When the Mn-Fe-Pd-Ni compound MnFePdNi5 (P4/mmm, No. 123) is calculated with DFT (PBEsol), the electronic density of states near the Fermi level (within about 0.2 eV) is 0.764 states/eV per atom, the spin polarisation near the Fermi level is -32.16 % and the highest spin moment of any atom is 3.147 μ_B.
When Al (Fm-3m) is calculated with DFT (PBE), the electronic density of states near the Fermi level (within about 0.2 eV) is 0.388 states/eV per atom, the average band velocity magnitude at EF is 15.04 10⁵ m/s, the shear modulus (VRH average) is 31.59 GPa, the Young's modulus E in the Hill approximation is 83.49 GPa, the second-order elastic constant C11 is 113.8 GPa and the second-order elastic constant C12 is 59.97 GPa. As measured, it has a shear modulus of 26 GPa (fcc), a Young's modulus of 68.9 GPa (fcc, 298 K), a C11 of 108 GPa (fcc) and a C12 of 61.3 GPa (fcc).
When a two-dimensional crystal of VOBr (biaxial strain ε∥ = +1.5%) is calculated with DFT-LDA, the electronic density of states near the Fermi level (within about 0.2 eV) is 0.824 states/eV per atom, the spin polarisation near the Fermi level is 91.42 %, the highest spin moment of any atom is 1.839 μ_B and the avg. in-plane σ2D (tension > 0) is 2.451 N/m.
We ran AM05 on VWMoSi6 (Fmm2) and found that its electronic density of states near the Fermi level (within about 0.2 eV) is 0.334 states/eV per atom.
When tungsten molybdenum nitride (WMoN) (P2/m, No. 10) (+4.5% [010]/[100] shear strain) is calculated with RPBE, the electronic density of states near the Fermi level (within about 0.2 eV) is 0.589 states/eV per atom, the E_strained − E_unstrained is 7.751 meV/atom and the tangential stress is 4.550 GPa.
When the Co-Au-Sn compound Co3Au3Sn2 (R3m, No. 160) (at a pressure of 6 GPa) is calculated with DFT (PBEsol), the electronic density of states near the Fermi level (within about 0.2 eV) is 0.869 states/eV per atom, the spin polarisation near the Fermi level is -49.67 % and the highest spin moment of any atom is 1.533 μ_B.
When AgInOS (P3m1, No. 156) (at a pressure of 1 GPa) is calculated with r2SCAN meta-GGA, the electronic density of states near the Fermi level (within about 0.2 eV) is 0.390 states/eV per atom and the average band velocity magnitude at EF is 2.783 10⁵ m/s.
When Heusler TiCo2Sn is calculated with DFT (PBEsol), the electronic density of states near the Fermi level (within about 0.2 eV) is 0.450 states/eV per atom, the average band velocity magnitude at EF is 2.597 10⁵ m/s, the spin polarisation near the Fermi level is 26.43 % and the highest spin moment of any atom is 0.983 μ_B. Experimentally, it has an ordered moment of 1.03 μB (for Co, Moment per Co).
We ran r²SCAN+D3(BJ) on tin niobium sulfide (SnNbS4) (P3m1, No. 156) (at the lattice parameters of SnPtS4) and found that its electronic density of states near the Fermi level (within about 0.2 eV) is 0.429 states/eV per atom.
When Ca3Hf3Cd2C2 (P-4m2) is calculated with WC, the electronic density of states near the Fermi level (within about 0.2 eV) is 0.863 states/eV per atom.
When face-centered cubic Ag is calculated with RPBE, the electronic density of states near the Fermi level (within about 0.2 eV) is 0.278 states/eV per atom and the average band velocity magnitude at EF is 14.07 10⁵ m/s.
When a two-dimensional crystal of TaMoSe3Te (biaxial strain ε∥ = +2%) is calculated with rSCAN, the electronic density of states near the Fermi level (within about 0.2 eV) is 0.448 states/eV per atom.
When NbSiCSn (Pmm2) is calculated with r2SCAN meta-GGA, the electronic density of states near the Fermi level (within about 0.2 eV) is 0.567 states/eV per atom and the average band velocity magnitude at EF is 3.654 10⁵ m/s.
When a two-dimensional crystal of GeSb2S4 (at the lattice parameters of GeSb2Se4) is calculated with rev-vdW-DF2 (remark: doubtful), the electronic density of states near the Fermi level (within about 0.2 eV) is 0.144 states/eV per atom.
We ran WC on CSi7 (Cm) and found that its electronic density of states near the Fermi level (within about 0.2 eV) is 0.069 states/eV per atom.
We ran PW91 on HfOs (Pm-3m) (+2% biaxial strain in the (111) plane) and found that its electronic density of states near the Fermi level (within about 0.2 eV) is 0.143 states/eV per atom, its E_strained − E_unstrained is 16.17 meV/atom and its mean in-plane stress σ∥ (positive = tensile) is 7.408 GPa.
We ran DFT (PBEsol) on the Fe-Co compound FeCo4 (C2/m, No. 12) (under uniaxial strain of +1% in the [100] direction) and found that its electronic density of states near the Fermi level (within about 0.2 eV) is 1.014 states/eV per atom, its spin polarisation near the Fermi level is -66.38 %, its highest spin moment of any atom is 2.484 μ_B, its E_strained − E_unstrained is 1.087 meV/atom and its uniaxial stress (+ tensile, − compressive) is 3.328 GPa.
We ran DFT-LDA on Ti3Hf2C2N3 (Imm2, No. 44) and found that its electronic density of states near the Fermi level (within about 0.2 eV) is 0.346 states/eV per atom.
When C40 VSi2 is calculated with DFT (PBE), the electronic density of states near the Fermi level (within about 0.2 eV) is 0.587 states/eV per atom, the shear modulus (VRH average) is 148.4 GPa, the Young's modulus E in the Hill approximation is 347.0 GPa, the second-order elastic constant C11 is 366.3 GPa, the second-order elastic constant C12 is 56.18 GPa and the second-order elastic constant C13 is 74.52 GPa. When it is measured, the shear modulus is 147.9 GPa (single crystal, Hill average of measured single-crystal elastic constants), the Young's modulus is 342.6 GPa (single crystal, Hill average of measured single-crystal elastic constants), the C11 is 357.8 GPa (experimental value quoted from Chu et al. 1996), the C12 is 50.6 GPa (experimental value quoted from Chu et al. 1996) and the C13 is 68.1 GPa (experimental value quoted from Chu et al. 1996).
We ran DFT (PBE) on EuZn2As2 (P-3m1) (remark: doubtful) and found that its electronic density of states near the Fermi level (within about 0.2 eV) is 0.376 states/eV per atom and its spin polarisation near the Fermi level is 85.12 %.
We ran LAK on PbCdSSe (P4/mmm, No. 123) and found that its electronic density of states near the Fermi level (within about 0.2 eV) is 0.086 states/eV per atom.
When the Pt-Ni-Cu-Al compound PtNiCu2Al4 (Pmmm, No. 47) is calculated with LDA (VWN), the electronic density of states near the Fermi level (within about 0.2 eV) is 0.249 states/eV per atom.
When the Pt-Al compound Pt3Al (Pm-3m, No. 221) (under uniaxial strain of +1.5% in the [110] direction) is calculated with revPBE, the electronic density of states near the Fermi level (within about 0.2 eV) is 0.661 states/eV per atom and the average band velocity magnitude at EF is 3.869 10⁵ m/s.
We ran PBE+SOC on Sc6GaAlC2 (P4/mmm) (remark: doubtful) and found that its electronic density of states near the Fermi level (within about 0.2 eV) is 0.181 states/eV per atom.